compound & space group & case & measured & functional & shear modulus G [GPa] & Young's modulus of elasticity [GPa] \\
\hline
HoReB2 & Pnma & - & - & PBE & 138 & 340 \\
zinc-blende BP & F-43m & - & shear modulus = 157 GPa (polycrystal, derived from nanoindentation modulus and X-ray bulk modulus), Young's modulus = 324 GPa & PBE & 162 & 364 \\
monoclinic NaClF2 & C2/m, No. 12 & - & - & r2SCAN & 8.3 & 23 \\
hexagonal intermetallic YNiIr4 & P-6m2, No. 187 & - & - & r2SCAN & 103 & 270 \\
orthorhombic molybdenum beryllium boride MoBeB & Pnma, No. 62 & - & - & r2SCAN & 180 & 437 \\
triclinic NaB2F7 & P1, No. 1 & - & - & r2SCAN & 5.1 & 13 \\
tetragonal intermetallic Pd5TlAl2 & P4/mmm, No. 123 & - & - & r2SCAN & 43 & 118 \\
monoclinic CdV2O5Cl2 & P2_1/m, No. 11 & - & - & r2SCAN+rVV10 & 18 & 46 \\
tetragonal tantalum osmium boride Ta2OsB2 & P4/mbm, No. 127 & - & - & r2SCAN & 199 & 494 \\
FeRhPtCu & F-43m & - & - & r2SCAN & 80.8 & 216 \\
tetragonal lithium cyanamide & I4/mmm, No. 139 & - & - & r2SCAN & 15.4 & 42 \\
ZnMoTeO6 & P21212 & - & - & r2SCAN+rVV10 & 34 & 88 \\
tetragonal yttrium cobalt boride YCo4B4 & P4_2/nmc, No. 137 & - & - & r2SCAN & 113.4 & 293 \\
tetragonal Ce2PdN2H2 & I4/mmm, No. 139 & - & - & r2SCAN & 41 & 108 \\
tetragonal Be4BN & P4/mmm, No. 123 & - & - & r2SCAN & 110.4 & 273 \\
La4Au3Zn4Si3 & Amm2 & - & - & r2SCAN & 36 & 96 \\
tetragonal lead gadolinium selenide PbGd4Se3 & I4/mmm, No. 139 & - & - & r2SCAN & 42 & 105 \\
tetragonal intermetallic Pt2CuGa4 & P4/mmm, No. 123 & - & - & r2SCAN & 21.4 & 60.9 \\
monoclinic cerium iron rhenium nitride Ce2FeReN6 & P2_1/c, No. 14 & - & - & r2SCAN & 100 & 255 \\
Ta2O5 & Pmmn & - & Ta2O5 (amorphous): Young's modulus = 140 GPa (film); Ta2O5 (phase not stated): shear modulus = 58 GPa (effective C44 of textured sputtered film, surface acoustic waves) & r2SCAN & 61 & 168 \\
orthorhombic zinc platinum oxide ZnPt3O4 & Cmmm, No. 65 & no spin & - & r2SCAN & 42 & 118 \\
NiAs-type nickel bismuthide & P6_3/mmc, No. 194 & - & - & r2SCAN & 42 & 110 \\
rhombohedral CmTa4C5 & R-3m, No. 166 & - & - & r2SCAN & 192.3 & 468 \\
monoclinic cesium aluminum titanium oxide CsAlTi2O6 & C2/c, No. 15 & - & - & r2SCAN+rVV10 & 38.2 & 99.9 \\